## ordered CdSe0.75S1.25 (space group R3)
G0W0 with spin-orbit coupling results
computed Eg: 2.0 eV

## Ca2Y2HfCO2N2 (space group P4/nmm)
r²SCAN results
computed Eg: 0.0 eV

## Sr3MgCdAs2Se2 (space group P63mc)
DD-RSH-CAM with spin-orbit coupling results
computed Eg: 2.2 eV

## Ba3Bi2(PO4)4 (space group C2/c)
HSE results
computed Eg: 5.6 eV

## PbTiO3 (space group R-3)
HSE results
computed Eg: 3.2 eV

## CaMgCdP2 (space group P3m1)
HSE06 with spin-orbit coupling results
computed Eg: 2.0 eV

## Zr23TiO24N16 (space group Pmm2)
r2SCANh results
computed Eg: 3.7 eV

## Si3O6S (space group P21)
HSE results
computed Eg: 3.4 eV

## CaBi2O(BO3)2 (space group Pnma)
DD-RSH-CAM with spin-orbit coupling results
computed Eg: 4.9 eV

## CsGaTe2 (space group I4/mcm)
HSE results
computed Eg: 1.7 eV

## In7Ga8Al16IrO48 (space group P1)
HSE results
computed Eg: 2.6 eV

## Sr6Nb7O21 (space group R-3)
r²SCAN results
computed Eg: 0.0 eV

## Cu3Mg2SbO6 (space group C2/m)
an optimally tuned hybrid with spin-orbit coupling results
computed Eg: 3.1 eV

## Sb5AsTe3 (space group P3m1)
r2SCAN+rVV10 results
computed Eg: 0.0 eV

## TlAgF2 (space group R-3m)
DD-RSH-CAM with spin-orbit coupling results
computed Eg: 3.5 eV

## ScInTe2 (space group R-3m)
HSE results
computed Eg: 0.0 eV

## ordered Rb0.5Li0.5O (space group P21/m)
HSE results
computed Eg: 4.4 eV

## LiCaH3 (space group P63/mmc)
HSE results
computed Eg: 1.8 eV

## Sr2Bi2W3SiO16 (space group P-4)
HSE results
computed Eg: 4.5 eV

## K2Zn3H8 (space group Pc)
DD-r2SCANH with spin-orbit coupling results
computed Eg: 5.9 eV

## BeGeN2 (space group Pmc21)
DD-RSH-CAM with spin-orbit coupling results
computed Eg: 5.5 eV
experimental value: band gap 4.9 eV (powder, diffuse reflectance)

## Hf31RuO64 (space group Cm)
HSE results
computed Eg: 2.4 eV

## Ca3Cu12PdO16 (space group Fmm2)
HSE results
computed Eg: 2.2 eV

## La7IrO12 (space group R-3)
HSE results
computed Eg: 4.2 eV

## BeAl2SiP4 (space group I-4)
HSE results
computed Eg: 2.0 eV

## Ba8IrV15O40(SeO3)8 (space group Pm)
HSE results
computed Eg: 1.9 eV

## Bi2Mg8O11 (space group C2)
r2SCAN+U results
computed Eg: 1.9 eV

## ZnBe3Te4 (space group P-43m)
HSE results
computed Eg: 2.7 eV

## Na3AuTe2Br12 (space group P-1)
G0W0 with spin-orbit coupling results
computed Eg: 3.2 eV

## Li2GdHfNb20O32 (space group P1)
HSE results
computed Eg: 0.9 eV

## Y7Rh2Te2 (space group Imm2)
r²SCAN results
computed Eg: 0.0 eV

## SrRuSi2 (space group Cmcm)
r²SCAN results
computed Eg: 0.0 eV